DFT results

cubic KTO, uniaxial strain ∥ [001]: +1.2% by DFT-PBEsol (remark: doubtful: two programs disagree under PBEsol) → lowest zone-center optical phonon frequency (negative if imaginary) -132.8 cm-1
TaNiSi (space group F-43m), under biaxial strain of +2% in the (001) plane by DFT (LDA) → atomic volume 15 A^3/atom
BaSrCd2O2S2 (space group P3m1) by DFT-PBEsol (remark: without LO-TO splitting) → top zone-centre optical mode 521 cm-1
MgScAlO4 (space group R3m) by vdW-DF-cx → formation energy from the elements -3.3 eV atom⁻¹
laurite (ruthenium disulfide), at p = 6 GPa by DFT-r2SCAN → bulk elastic modulus 212 GPa
stannite Cu2CdSiTe4 by DFT-r2SCAN (remark: without LO-TO splitting) → top zone-centre optical mode 350 cm-1
IrCuGa4 (space group P4/mmm) by PET-OMAD-S (machine-learned potential) → lowest zone-center optical phonon frequency (negative if imaginary) 79.43 cm-1
GeSiO4 (space group P2221) by DFT-PBEsol → formation energy from the elements -2.3 eV atom⁻¹
MgCd2S2Te (space group P3m1), under biaxial strain of +4.5% in the (0001) plane by DFT (LDA) → atomic volume 27 A^3/atom
wolframite-type GaTaO4 (space group P2/c), +2.4% biaxial strain in the (001) plane by B3LYP → calculated band gap 5.3 eV; vs experiment: unstrained GaTaO4 (P2/c): band gap = 4.61 eV (powder, diffuse reflectance)
Ni4SnSiO8 (space group F-43m), at p = 8 GPa by r²SCAN+rVV10 → max. atomic spin moment ms 1.661 μB
SnGe2 (space group P-3m1), under biaxial strain of +1% in the (0001) plane by DFT-HSE06 → calculated band gap 0.0 eV